Computed values

TmDyFe<sub>6</sub> (P6<sub>3</sub>/mmc, #194); DFT-PBE; atomic volume: 15.5 Å³ per atom
Sr<sub>2</sub>CoWS<sub>6</sub> (Fm-3m, #225), at 8 GPa; AM05; atomic volume: 18.3 Å³ per atom
face-centered cubic Tl; DFT-PBE; atomic volume: 31.1 Å³ per atom; vs lab value: Tl (P63/mmc): volume = 28.57 Å³/atom (297 K, diffraction)
InGa<sub>2</sub>N<sub>3</sub> (Cm, #8), -1% uniaxial strain along [010]; DFT-PBEsol; atomic volume: 12.6 Å³ per atom
Sr2ZrSnO6 (I4/m), +1.5% biaxial strain in the (001) plane; DFT-PBEsol; atomic volume: 13.7 Å³ per atom
ordered Ge<sub>0.75</sub>Si<sub>0.25</sub> (P-3m1, #164), +1.6% uniaxial strain along [0001]; PET-OMAD-S (machine-learned potential); atomic volume: 22.2 Å³ per atom
Hf<sub>3</sub>Mo<sub>3</sub>Sn<sub>2</sub> (R32, #155), -1.2% biaxial strain in the (11-20) plane; DFT-PBEsol; atomic volume: 18.1 Å³ per atom
zinc-blende CdS (F-43m, #216), -2% uniaxial strain along [001]; Stillinger-Weber (force field); atomic volume: 24.6 Å³ per atom; vs lab value: unstrained CdS (F-43m): volume = 24.81 Å³/atom (diffraction)
BaSrHfTiO<sub>6</sub> (Pmmm, #47), -1.5% uniaxial strain along [001]; MACE-MPA-0 (machine-learned potential); atomic volume: 13.5 Å³ per atom
MgZn2O3 (Cm); DFT-PBEsol; atomic volume: 11.8 Å³ per atom
Ni<sub>3</sub>Sn<sub>2</sub>Sb<sub>2</sub> (C2/m, #12), +1% uniaxial strain along [001]; PET-OMat-S (machine-learned potential); atomic volume: 18.5 Å³ per atom
Rb<sub>4</sub>NiAu<sub>6</sub>Si<sub>2</sub> (R-3m, #166); DFT-PBE; atomic volume: 26.1 Å³ per atom
Ba<sub>4</sub>SrSn<sub>5</sub>O<sub>15</sub> (P4/mmm, #123); DFT-r2SCAN; atomic volume: 14.0 Å³ per atom
LaPbAlZrO<sub>6</sub> (F-43m, #216); MACE-MPA-0 (machine-learned potential); atomic volume: 12.8 Å³ per atom
HfMoSi (Pnma, #62); MACE-MPA-0 (machine-learned potential); atomic volume: 16.5 Å³ per atom
Ga5As4Sb (I-4m2); DFT-PBEsol; atomic volume: 23.8 Å³ per atom
tetragonal Mo<sub>2</sub>N, -1% biaxial strain in the (110) plane; DFT-PBE; atomic volume: 11.9 Å³ per atom; vs lab value: unstrained Mo2N (I41/amd): volume = 11.76 Å³/atom (diffraction)
HfCoPtSi2 (I-4m2); DFT-PBEsol; atomic volume: 14.3 Å³ per atom
TiPtSi2 (P21/m), +1.5% biaxial strain in the (001) plane; WC; atomic volume: 15.8 Å³ per atom
orthorhombic tridymite (SiO<sub>2</sub>) (C222<sub>1</sub>, #20), +3% uniaxial strain along [010]; revPBE; atomic volume: 16.4 Å³ per atom; vs lab value: unstrained SiO2 (C2221): volume = 15.08 Å³/atom (diffraction)
KMo<sub>3</sub>S<sub>3</sub> (P6<sub>3</sub>/m, #176), -1% biaxial strain in the (0001) plane; DFT-PBE; atomic volume: 21.8 Å³ per atom
FeB-type TiB; DFT-PBE; atomic volume: 10.7 Å³ per atom; vs lab value: volume = 10.67 Å³/atom (diffraction)
CuI (P3m1); GFN1-xTB (tight binding) (remark: doubtful: it relaxed to a cell whose proportions differ from the given one's by over 8%); atomic volume: 29.5 Å³ per atom; vs lab value: CuI (F-43m): volume = 27.74 Å³/atom (diffraction)
Sr<sub>2</sub>TiSnO<sub>6</sub> (P4/m, #83), -2.25% biaxial strain in the (110) plane; PET-OMat-S (machine-learned potential); atomic volume: 12.6 Å³ per atom